Calculated properties

## cubic Laves phase PbAu$_{2}$, -1.6% biaxial strain in the (001) plane
DFT-r2SCAN results
remark: doubtful: the k-mesh, or the interpolation on it, may be too coarse
energy relative to the unstrained structure: 4.205 meV/atom
average in-plane stress (tensile positive): -1.984 GPa

## Sr$_{2}$TiSnO$_{6}$ (strontium titanium tin oxide) in I4/m, -0.8% uniaxial strain along [100]
DFT-PBEsol results
cell parameter along the c axis: 8.038 Å
volumetric mass density: 5.854 g/cc
mean nearest-neighbor separation: 2.085 Å
shortest bond length from Ti to its first coordination sphere: 1.945 Å
longest center-to-vertex distance in the Ti coordination polyhedron: 1.961 Å
avg. transverse strain ε$_{T}$: 0.205 %

## fluorite IrO2 in Fm-3m
DFT-PBEsol results
average DOS within approximately ±0.2 eV of the Fermi level: 0.458 states/eV per atom
avg. Fermi velocity v$_{F}$: 4.670 10⁵ m/s
energy difference ΔE with respect to the Pa$\bar{3}$ phase: 313.6 meV/atom

## Mg$_{3}$Hg$_{2}$ZnS$_{6}$ (magnesium mercury zinc sulfide) in P3m1
PET-OMAD-S (machine-learned potential) results
V/N: 22.9 Å^3/atom

## AlNbC2 in P-6
DFT-r2SCAN results
volumetric mass density: 5.139 g/cc
mean nearest-neighbor separation: 2.075 Å
lattice parameter a: 5.232 Å
cell parameter along the c axis: 5.883 Å
d$_{avg}$ (Al site to first-shell neighbours): 2.146 Å

## ordered Sn$_{0.125}$Si$_{0.375}$Ge$_{0.5}$ in P$\bar{4}$m2, -1.6% uniaxial strain along [001]
DFT-r2SCAN results
theoretical VBM–CBM gap: 0.36 eV

## CaSi (calcium silicide) in Cmcm, on the lattice of SrSi
DFT-PBE results
remark: without LO-TO splitting
highest Γ-point phonon frequency: 309 cm⁻¹
measured: CaSi (Cmcm): highest zone-centre phonon = 355.9 cm⁻¹ (film, micro-Raman at room temperature)

## WMoMnB$_{2}$ (tungsten molybdenum manganese boride) in Cmmm, -2.25% biaxial strain in the (001) plane
DFT-PBEsol results
lattice parameter a: 7.931 Å
unit-cell parameter b: 7.946 Å
cell parameter along the c axis: 3.213 Å
volumetric mass density: 11.69 g/cc
mean nearest-neighbor separation: 2.103 Å
shortest bond length from Mo to its first coordination sphere: 2.296 Å

## ReMoSe$_{3}$S, 2D sheet, +2.4% uniaxial strain along a shortest lattice vector, other dimensions held
DFT (LDA) results
workfunction: 4.42 eV

## PbGe$_{2}$C in P$\bar{6}$m2
PET-OMAD-S (machine-learned potential) results
V/N: 20.6 Å^3/atom

## Al6Se5S, sheet
PBE+D2 results
E$_{vac}$ − E$_{VBM}$: 5.94 eV

## ordered In$_{0.5}$Ga$_{0.5}$N in P3m1, -2.4% biaxial strain in the (0001) plane
DFT-PBEsol results
lattice parameter a: 3.274 Å
cell parameter along the c axis: 11.16 Å
volumetric mass density: 6.816 g/cc
mean nearest-neighbor separation: 1.995 Å
shortest bond length from Ga to its first coordination sphere: 1.913 Å
longest center-to-vertex distance in the Ga coordination polyhedron: 1.990 Å